First-principles data

compound, symmetry, case, method, remark, result, measured
TiPt2Al, P4mm, -, DFT (r2SCAN), without LO-TO splitting, highest-frequency Γ mode without LO–TO splitting 311 cm-1, -
rhombohedral germanium telluride, -, +2% equibiaxial strain in (0001), DFT (PBE), -, volume per atom 28.5 Å^3/atom, unstrained GeTe (Fm-3m): volume = 26.81 Å³/atom (diffraction)
InP (indium phosphide), -, +3% [001] uniaxial strain, DFT (PBEsol), -, bulk modulus B 64 GPa, "unstrained InP (zincblende, F-43m): bulk modulus = 71.1 GPa (single crystal, 300 K, from measured elastic constants, ultrasonic wave velocities)"
zinc-blende AlP, F-43m, +1% uniaxial strain along [001], PET-OMAD-S (machine-learned potential), -, average lattice thermal conductivity at 300 K 85.02 W/mK; phonon thermal conductivity κph in the plane normal to c at 300 K 84.13 W/mK; c-axis κ_lat at 300 K 86.80 W/mK; directionally averaged lattice thermal conductivity at 300 K without isotope scattering 85.02 W/mK, "unstrained AlP (F-43m): thermal conductivity = 0.9 W/(cm K) (300 K); unstrained AlP (sphalerite, F-43m): thermal conductivity = 92 W/(m K) (300 K); unstrained AlP (zincblende, F-43m): thermal conductivity = 0.9 W/(cm K)"
RhAl (rhodium aluminide), P6_3/mmc, -, DFT (r2SCAN), -, bulk modulus B 190 GPa, -
zinc-blende CdTe, F-43m, -2.4% biaxial strain in the (001) plane, DFT (PBEsol), -, bulk modulus B 45 GPa, "unstrained CdTe (cubic ZnS type, F-43m): bulk modulus = 42 GPa (mean cation polyhedral modulus, equals crystal's by symmetry)"
zinc-blende GaP, F-43m, -, DFT (PBEsol), -, bulk modulus B 85 GPa, bulk modulus = 89 GPa (cubic)
B2 ScRu, -, -, PET-MAD-S 1.6 (machine-learned potential), -, bulk modulus B 129 GPa, -
HfNbC2, I41/amd, -, AM05, -, volume per atom 11.6 Å^3/atom, -
rock-salt YS, Fm-3m, -, DFT (PBE), -, density of states within about 0.2 eV of the Fermi energy 0.465 states/eV per atom; Fermi velocity averaged over the Fermi surface 8.564 10⁵ m/s; Voigt–Reuss–Hill shear modulus 43.61 GPa; aggregate Young's modulus Y (VRH) 113.4 GPa; elastic constant C11 228.8 GPa; elastic constant C12 27.52 GPa, "shear modulus = 48.88 GPa (single crystal, isotropic average of ultrasonic single-crystal elastic constants), Young's modulus = 125.5 GPa (single crystal, isotropic average of ultrasonic single-crystal elastic constants), C11 = 250 GPa, C12 = 20 GPa"
D019 trititanium aluminide, -, -, HSE03, -, computed Eg 0.00 eV, "band gap = 0 eV (metallic, no gap)"
ordered Ga0.5Al0.5P, P-4m2, +3.6% biaxial (110) strain at constant perpendicular cell length, DFT (r2SCAN), -, mh* (harmonic average over directions) 0.267 m0; energy difference ΔE with respect to the unstrained lattice 31.05 meV/atom; half-trace of the in-plane stress tensor (compression negative) 6.383 GPa, -
antifluorite potassium telluride, -, -1% equibiaxial strain in (001), hybrid DFT (HSE06), -, computed Eg 2.92 eV, -
B1 lead selenide, -, -, DFT (PBEsol), -, volume per atom 28.3 Å^3/atom, "volume = 28.45 Å³/atom (120 K, diffraction)"
InN (indium nitride), -, -, DFT (PBEsol), -, volume per atom 15.5 Å^3/atom, volume = 15.39 Å³/atom (diffraction)
AlB2-type NbB2, P6/mmm, -, PET-MAD-S 1.6 (machine-learned potential), -, Voigt–Reuss–Hill shear modulus 161.5 GPa; aggregate Young's modulus Y (VRH) 381.0 GPa; elastic constant C11 430.4 GPa; elastic constant C12 72.87 GPa; elastic constant C13 127.6 GPa; elastic constant C33 282.4 GPa, Young's modulus = 637 GPa (298 K)